TaCu5 (space group P6_322, No. 182) / DFT (r2SCAN) (remark: doubtful: the average over energy may be far from the value at the Fermi level itself, and can even change the other way) / N(E) within ~0.4 eV of E_F: 0.521 states/eV per atom
ThCr2Si2-type LaPd2As2, biaxially strained by +1.5% in the (001) plane / PET-MAD-S 1.6 (machine-learned potential) / volume: 19.8 Å³/atom
CsCu3O2 (space group P-3m1, No. 164) / PBEsol+U / volume: 20.3 Å³/atom [lab value: volume 21.65 Å³/atom (diffraction)]
RbAu3Se2 (space group P-3m1, No. 164), biaxially strained by +2.4% in the (0001) plane / DFT (PBEsol) / volume: 28.3 Å³/atom [lab value: unstrained RbAu3Se2 (P-3m1): volume 28.17 Å³/atom (diffraction)]
K4ZnP2 (space group R-3m, No. 166), biaxially strained by +3% in the (0001) plane / B3LYP / computed min. direct gap: 2.078 eV
Ta3NbO10 (space group Pm) / DFT (PBEsol) / electron effective mass m*: 0.60 m0
ordered In0.5Ga0.5N (space group P-4m2, No. 115), biaxially strained by +1% in the (001) plane / DFT (PBEsol) / E_strain: 1.515 meV atom⁻¹ / direction-averaged in-plane stress σ_ip (positive for tension): 1.802 GPa
CaPbZrTiO6 (space group Amm2, No. 38) / DFT (LDA) (remark: doubtful: it includes the strain energy of another functional's geometry) / energy difference ΔE with respect to the Pm ordered configuration: -13.49 meV atom⁻¹
ordered InAs0.75P0.25 (space group P-43m, No. 215) / HSEsol / computed min. direct gap: 0.786 eV
caesium silver indium chloride double perovskite (space group Fm-3m, No. 225), +2% strain along [111], no Poisson relaxation / DFT (PBEsol) (remark: doubtful) / orientationally averaged electronic relative permittivity ε_r,∞: 3.934 / direction-averaged n(0): 1.984
SrO2 (space group I4/mmm), at 4 GPa / DFT (PBEsol) / volume: 13.1 Å³/atom [lab value: SrO2 (I4/mmm) at ambient pressure: volume 13.76 Å³/atom (diffraction)]
CdCl2 (space group R-3m) / HSE06@PBE / computed min. direct gap: 4.914 eV [lab value: band gap 6.4 eV (single crystal, near-normal-incidence reflectance)]